{"formula": "monoclinic ordered NiGe0.5Si0.5", "sg": "P2_1, No. 4", "xc": "DFT (LDA)", "DOS within ~0.2 eV of EF [states/eV per atom]": 0.355}
{"formula": "rutile-type osmium(IV) oxide", "xc": "r2SCAN+rVV10", "DOS within ~0.2 eV of EF [states/eV per atom]": 0.378}
{"formula": "orthorhombic CoCuGeSi", "sg": "Pmn2_1, No. 31", "xc": "DFT (LDA)", "DOS within ~0.2 eV of EF [states/eV per atom]": 0.369}
{"formula": "hexagonal LuThAl6", "sg": "P-6m2, No. 187", "case": "(11-20) face, 9.4 Å film", "xc": "DFT-PBEsol", "DOS within ~0.2 eV of EF [states/eV per atom]": 0.534}
{"formula": "trigonal HfZrTiN3", "sg": "P3m1, No. 156", "xc": "optB88-vdW", "DOS within ~0.2 eV of EF [states/eV per atom]": 0.352}
{"formula": "epsilon-Ag3Sn", "case": "(100) face, 4.8 Å film", "xc": "DFT-PBEsol", "DOS within ~0.2 eV of EF [states/eV per atom]": 0.472}
{"formula": "B2 MgY", "case": "(110) face, 16.1 Å film", "xc": "DFT-PBE", "DOS within ~0.2 eV of EF [states/eV per atom]": 1.342}
{"formula": "tetragonal Ag3Al", "sg": "I4/mmm, No. 139", "xc": "WC", "DOS within ~0.2 eV of EF [states/eV per atom]": 0.295, "mean carrier speed at the Fermi energy [10⁵ m/s]": 10.92}
{"formula": "Mg2Pb", "sg": "Fm-3m", "case": "(111) surface, 15.9 Å film", "xc": "DFT-PBE", "DOS within ~0.2 eV of EF [states/eV per atom]": 0.090}
{"formula": "monoclinic Nb2Mo3", "sg": "C2/m, No. 12", "case": "(100) face, 13.0 Å film", "xc": "optB88-vdW", "DOS within ~0.2 eV of EF [states/eV per atom]": 0.739}
{"formula": "tantalum monocarbide", "case": "film, in (001) orientation,, about 11 Å thick, with Ti for the outermost Ta", "xc": "DFT-PBE", "DOS within ~0.2 eV of EF [states/eV per atom]": 0.401}
{"formula": "Pd", "case": "(001) film, about 10 Å thick, with Au for the outermost Pd", "xc": "DFT-PBEsol", "DOS within ~0.2 eV of EF [states/eV per atom]": 1.263}
{"formula": "face-centered cubic cobalt metal", "xc": "DFT-PBE", "DOS within ~0.2 eV of EF [states/eV per atom]": 1.181, "mean carrier speed at the Fermi energy [10⁵ m/s]": 3.718, "spin polarization P close to the Fermi level [%]": -73.50, "largest local spin magnetic moment μ_spin [μB]": 1.745, "measured": "Co (cubic close-packed (fcc), nanocrystalline, Fm-3m): ordered moment 1.8 μB (film, 21.6 nm, for Co, 300 K, SQUID magnetometry)"}
{"formula": "orthorhombic nickel monogermanide", "sg": "Pnma, No. 62", "case": "(001) face, 8.6 Å film", "xc": "DFT-r2SCAN", "remark": "doubtful", "DOS within ~0.2 eV of EF [states/eV per atom]": 0.439}
{"formula": "trigonal PtSeTe", "sg": "P3m1, No. 156", "xc": "DFT-PBE", "DOS within ~0.2 eV of EF [states/eV per atom]": 0.322}
{"formula": "monoclinic NaLaAg2Zn2", "sg": "Cm, No. 8", "xc": "DFT-PBEsol", "DOS within ~0.2 eV of EF [states/eV per atom]": 0.619}
{"formula": "tetragonal KIn2Ga2", "sg": "I4/mmm, No. 139", "case": "(100) face, 4.6 Å film", "xc": "DFT-PBE", "remark": "doubtful", "DOS within ~0.2 eV of EF [states/eV per atom]": 0.524}
{"formula": "MnP-type nickel monosilicide", "sg": "Pnma, No. 62", "case": "(001) face, 5.5 Å film", "xc": "DFT-r2SCAN", "DOS within ~0.2 eV of EF [states/eV per atom]": 0.553}
{"formula": "hexagonal BeTiB", "sg": "P-6m2, No. 187", "xc": "DFT-PBE", "DOS within ~0.2 eV of EF [states/eV per atom]": 0.400, "mean carrier speed at the Fermi energy [10⁵ m/s]": 4.793}
{"formula": "orthorhombic TiVO4", "sg": "Pmn2_1, No. 31", "case": "(100) face, 8.7 Å film", "xc": "DFT-PBE", "DOS within ~0.2 eV of EF [states/eV per atom]": 0.248, "spin polarization P close to the Fermi level [%]": 73.66, "largest local spin magnetic moment μ_spin [μB]": 0.855}
{"formula": "tetragonal CuSnO2", "sg": "P4mm, No. 99", "case": "two-dimensional (2D) nanosheet, 4 layers", "xc": "vdW-DF", "remark": "doubtful", "DOS within ~0.2 eV of EF [states/eV per atom]": 0.381}
{"formula": "γ′-TiCo3", "case": "(111) face, 4.1 Å film", "xc": "DFT-PBEsol", "remark": "doubtful", "DOS within ~0.2 eV of EF [states/eV per atom]": 1.217, "spin polarization P close to the Fermi level [%]": -48.06, "largest local spin magnetic moment μ_spin [μB]": 1.187}
{"formula": "PtAg3Cu4", "sg": "R3m", "case": "(11-20) surface, 4.1 Å film", "xc": "DFT-PBEsol", "remark": "doubtful", "DOS within ~0.2 eV of EF [states/eV per atom]": 0.434}
{"formula": "rhombohedral AgAl", "sg": "R-3m, No. 166", "case": "(11-20) face, 7.3 Å film", "xc": "optB88-vdW", "DOS within ~0.2 eV of EF [states/eV per atom]": 0.314}